K(111) surface in Im-3m, slab thickness = 16.6 Å by PBEsol => WF 2.23 eV [expt.: K (Im-3m): work function = 2.3 eV (approximate)]
2H-CdI2, two-dimensional crystal, 2-layer-thick film by PBEsol+D3(BJ) => computed minimum direct band gap 2.576 eV [expt.: CdI2 (P63mc): smallest direct gap = 3.8 eV (at an unstated temperature, by optical reflectivity, on a single crystal)]
hexagonal close-packed Cd, substitutional Ag (AgCd), 1-in-36 replacement by PBE => electronic DOS in a window of about ±0.4 eV centered on the Fermi energy 0.283 states/eV per atom
ordered Hf0.5Zr0.5O2(110) surface in I41/a, slab thickness = 3.6 Å by SevenNet-l3i5+D3(BJ) (machine-learned potential) => specific surface energy 1.16 J/m2
AuBr in P42/ncm, sheet, 4 layers by HSE06@PBE => computed E_gap 2.51 eV
Mo by PBEsol => electronic DOS in a window of about ±0.4 eV centered on the Fermi energy 0.637 states/eV per atom
FeB-type YNi(010) surface in Pnma, slab thickness = 4.1 Å by PBEsol => ⟨dNN⟩ 2.458 Å, film thickness (nucleus to nucleus) 2.090 Å, closest atom–atom distance 2.291 Å
TaMo in Cmmm, (010) surface, 9.3 Å film by PBE => electronic DOS in a window of about ±0.2 eV centered on the Fermi energy 0.807 states/eV per atom
IrRh5(100) surface in C2/m, slab thickness = 13.3 Å by PBE => specific surface energy 2.04 J/m2
SrSnPb2 in P4/mmm by PBE (remark: doubtful: the cell and its end members may not have kept one structure) => energy of mixing ΔE_mix (reference states: SrPb3 and SrSn3, both in space group Pm-3m) 4.217 meV/atom
Bi2Sb2S3Te3 in Cm, (010) surface, 8.3 Å film by PBEsol => specific surface energy 0.31 J/m2
InAl2GaAs3Sb(010) surface in Cm, slab thickness = 10.4 Å by PBEsol => ionization energy 5.01 eV
PtSeTe in P3m1, two-dimensional crystal, 1L nanosheet by MACE-MPA-0 (machine-learned potential) (remark: doubtful: it includes the strain energy of another functional's geometry) => formation energy -0.35 eV atom⁻¹
zinc-blende BP(110) surface, slab thickness = 6.4 Å by rev-vdW-DF2 => ionization energy 5.95 eV
InGaZnO4(11-20) surface in R3m, slab thickness = 6.7 Å by PBEsol => computed minimum direct band gap 1.539 eV [expt.: bulk InGaZnO4 (R-3m): band gap = 3.5 eV (single crystal)]
ordered Sn0.5Ge0.5S(010) surface in Cm, slab thickness = 7.9 Å by vdW-DF2 => ionization energy 4.90 eV
SrCaAu4O8 in I-4 by PBEsol => mass per unit volume 9.290 g/cc, ⟨dNN⟩ 2.072 Å, a 6.079 Å, c 10.10 Å, average distance between Sr and its 8 nearest neighbours 2.587 Å, average distance between Ca and its 8 nearest neighbours 2.507 Å
ordered Cs0.5Rb0.5Cl in P4/mmm, Te substituting for Cl (TeCl), 1-in-16 replacement by PBEsol => a 5.684 Å, c 4.049 Å, ⟨d⟩ from the doped site to its 8 NNs 3.619 Å, volumetric strain based on volume per atom 2.864 %
Cd3S2Se(010) surface in Imm2, slab thickness = 12.6 Å by PBEsol => specific surface energy 0.43 J/m2
BaAl4(100) surface in I4/mmm, slab thickness = 9.0 Å by PBEsol => WF 3.52 eV
InGaO3 II(10-10) surface, slab thickness = 11.5 Å by SevenNet-l3i5 (machine-learned potential) => specific surface energy 0.90 J/m2
PtCu3(010) surface in C2/m, slab thickness = 4.1 Å by PBEsol => electronic DOS in a window of about ±0.2 eV centered on the Fermi energy 0.488 states/eV per atom
Cs2CuF6 in Fm-3m, neutral interstitial N (N_i), cell size N_atoms = 36 by SCAN => electronic DOS in a window of about ±0.4 eV centered on the Fermi energy 0.220 states/eV per atom, spin polarisation near the Fermi level -2.36 %, M_tot per cell 2.51 μ_B, highest spin magnetic moment among all atomic sites 1.071 μ_B
Co3Pd in Imm2 by SevenNet-0 (machine-learned potential) => formation energy 0.07 eV atom⁻¹
HfZrSe2Te2 in C2/m by rev-vdW-DF2 => formation energy -1.11 eV atom⁻¹
BaSr2Ti3O9 in P4/mmm, neutral Ba-on-Sr antisite (BaSr), supercell size: 30 atoms, reference: pure elements by PBEsol (remark: doubtful) => ΔEf 0.34 eV
AgAuIn2O4 in P-6m2 by MACE-MPA-0 (machine-learned potential) => bulk modulus B 102 GPa
ZrO2 in P42/nmc, (100) surface, 8.9 Å film by LDA => conduction band minimum below the vacuum level 2.37 eV [expt.: ZrO2 (phase not stated): electron affinity = 2.07 eV]
β-tin Si, neutral Si vacancy (VSi), supercell size: 32 atoms, reference: pure elements by LDA (remark: doubtful: it includes the strain energy of another functional's geometry) => ΔEf 1.14 eV [expt.: Si (Fd-3m): vacancy formation energy = 3.6 eV (error 0.5 eV)]
Zr3TiO8 in I-42m, Nb substituting for Zr (8-fold site), 1 in 12 by PBEsol (remark: doubtful: two programs disagree under PBEsol) => highest spin magnetic moment among all atomic sites 0.664 μ_B
LiGaSe2(11-20) surface in R3m, slab thickness = 8.1 Å by PBE => ⟨dNN⟩ 2.388 Å, film thickness (nucleus to nucleus) 7.125 Å, closest atom–atom distance 2.283 Å
TiPtSi2(010) surface in P21/m, slab thickness = 7.4 Å by WC => electronic DOS in a window of about ±0.2 eV centered on the Fermi energy 0.789 states/eV per atom